lanthanum manganese cobalt germanide La2Mn3CoGe4 (space group C222, orthorhombic) | PBEsol | magnetic moment per atom 0.5 μ_B/atom
FeCu2SiSe4 (space group Fmm2, orthorhombic) | OFR2 | magnetic moment per atom 0.0 μ_B/atom
WRuCoNi intermetallic (space group Pmmm, orthorhombic), (001) biaxial strain, ε = +2% | r2SCAN+rVV10 | magnetic moment per atom 0.3 μ_B/atom
TaVCo6 intermetallic (space group Cmmm, orthorhombic) | AM05 (remark: doubtful) | magnetic moment per atom 0.6 μ_B/atom
manganese hafnium hydride MnHfH6 (space group R-3m, rhombohedral) | HSE06 | magnetic moment per atom 0.1 μ_B/atom
L12 Pt3Co, (001) biaxial strain, ε = +1.5% | r2SCAN+rVV10 (remark: doubtful: the run may have ended in a false, metastable or unconverged electronic or spin state) | magnetic moment per atom 0.8 μ_B/atom; vs experiment: unstrained Co0.25Pt0.75 (Pm-3m): saturation moment per atom 0.7 μB
yttrium chromium fluoride YCrF6 (space group R-3, rhombohedral), -4.5% (0001) biaxial strain, out-of-plane dimension fixed | WC | magnetic moment per atom 0.4 μ_B/atom
MoFr2OI5 (space group I4mm, tetragonal), uniaxial strain ε = -3% along [110] | LAK (remark: not the ground state) | magnetic moment per atom 0.1 μ_B/atom
Cu2CrGaO4 (space group C2/m) | AM05 | magnetic moment per atom 0.0 μ_B/atom
TaCo3 intermetallic (space group Fmmm, orthorhombic) | PBEsol | magnetic moment per atom 0.5 μ_B/atom
NiCoPd2Ca2P4 (space group C222, orthorhombic) | optB88-vdW | magnetic moment per atom 0.1 μ_B/atom
cobalt zinc gallium germanide Co6ZnGaGe4 (space group P6/mmm, hexagonal) | r2SCAN | magnetic moment per atom 0.3 μ_B/atom
SmBi2O4Br (space group P4/mmm) | HISS | magnetic moment per atom 0.6 μ_B/atom
FeSb2 (space group I4/mcm) | PBEsol | magnetic moment per atom 0.7 μ_B/atom
ordered Cd0.5Hg0.5MnTe2 (space group P3m1, trigonal), constrained to the CdHgZn2Te4 lattice | HSE06 | magnetic moment per atom 1.2 μ_B/atom
RuFeCaBa3O9 (space group P3m1, trigonal) | vdW-DF-cx+U | magnetic moment per atom 0.4 μ_B/atom
manganese cobalt selenide MnCo3Se4 (space group P-43m, cubic) | PBEsol | magnetic moment per atom 0.2 μ_B/atom
manganese ruthenium phosphide MnRuP4 (space group P2/m, monoclinic), constrained to the MnRuAs4 lattice | vdW-DF-cx | magnetic moment per atom 0.2 μ_B/atom
cubic tetranickel nitride, +2.4% (001) biaxial strain, out-of-plane dimension fixed | WC | magnetic moment per atom 0.3 μ_B/atom
ZrVSe2Te2 (space group P3m1) | HSE06 | magnetic moment per atom 0.2 μ_B/atom
calcium iron oxide Ca3Fe2O5 (space group Immm, orthorhombic) | HSE06 | magnetic moment per atom 0.8 μ_B/atom
Ba2CrNbO6 (space group Fm-3m) | rev-vdW-DF2 (remark: not the ground state) | magnetic moment per atom 0.3 μ_B/atom
Co3InN (space group Pm-3m), on the lattice of Co3PdN | LDA | magnetic moment per atom 0.5 μ_B/atom
cesium nickel oxide Cs2NiO2 (space group I4/mmm, tetragonal) | r2SCAN | magnetic moment per atom 0.4 μ_B/atom